r2SCAN+D3(BJ)-ATM gives FrCsAt2 [P4/mmm, No. 123] a cell volume per atom of 52 Å³ per atom.
MACE-MPA-0 (machine-learned potential) predicts that Ba3SrNb2O9 [P-3m1] has a cell volume per atom of 16 Å³ per atom. As measured, Ba3SrNb2O9 (P63/mmc) has a volume of 16.33 Å³/atom (diffraction).